## InGaP2 in P3m1
GW (G0W0 from LDA) results
calculated band gap: 1.04 eV
experiment: InGaP2 (alloy, F-43m): band gap = 1.9 eV (295 K)

## SnMoSe4 in P21/m, +4.5% shear strain between [010] and [100]
DFT-LDA results
calculated band gap: 0.00 eV